First-principles data

| Compound | Space group | Case | expt. | Method | Result |
|---|---|---|---|---|---|
| CoNbAs | Pnma | compare: mixture | - | RPBE | GGA-RPBE atomic volume 14.34 A^3/atom; energy of formation E_f at the RPBE level -0.458 eV/atom; RPBE max. site moment 0.00 Bohr magnetons |
| FeCl2 | P21/c | transition: Néel | FeCl2 (R-3m): Curie-Weiss temperature = 20.4 K (magnetic susceptibility) | r2SCAN linear response | paramagnetic Curie temperature θp from linear-response theory 94 K |
| Cu2Sr | P6/mmm | - | - | PET-OMAD, Reuss's bound at 300 K, on a structure that the potential relaxed and DFT didn't | KR (300 K, MLIP) 37.9 GPa |
| ScKP2O6 | P-31c | - | - | r2SCAN meta-GGA | average volume per atom 13.7 A^3/atom |
| iron trichloride (FeCl3) | Imm2 | - | FeCl3 (R-3): formation enthalpy = -399.49 kJ/mol (298.15 K) | HSE06+D3 | formation enthalpy -1.16 eV/atom |
| Ta4USi3 | I4/mcm | - | - | DFT (PBE) | theoretical density 13.00 g/cm³; decomposition energy (negative if stable) 133 meV/atom; cohesive energy Ec 6.98 eV/atom; DOS at the Fermi level 0.82 per eV per atom |
| Re2Rh2IrAl4 | I4/mmm | no spin | - | r2SCAN meta-GGA | theoretical density 11.96 g/cm³; cohesive energy Ec 6.12 eV/atom; DOS at the Fermi level 0.35 per eV per atom |
| copper dibromide (CuBr2) | C2/m | - | ordered moment = 0.39 μB (for Cu, 1.8 K, neutron powder diffraction) | r2SCAN+D4 | site magnetic moment (max.) 0.47 Bohr magnetons; magnetization 0.00 T; energy by which FM order is favored over the best competing order -32 meV per magnetic atom |
| Ir6Os2HfSc | Amm2 | NM calculation | - | r2SCAN meta-GGA | formation enthalpy -0.38 eV/atom |
| CuCrZrSe4 | Imma | - | - | r2SCAN+rVV10 | formation enthalpy -1.01 eV/atom |
| K2AgAuO4 | Immm | - | - | r2SCAN meta-GGA | total magnetic moment per atom 0.00 μ_B/atom |
| PtBi2 | P-3m1 | - | PtBi2 (pyrite, Pa-3): density = 13.526 g/cm³ (298 K) | r2SCAN+rVV10 | theoretical density 12.80 g/cm³; decomposition energy (negative if stable) 60 meV/atom; cohesive energy Ec 3.95 eV/atom; DOS at the Fermi level 0.59 per eV per atom |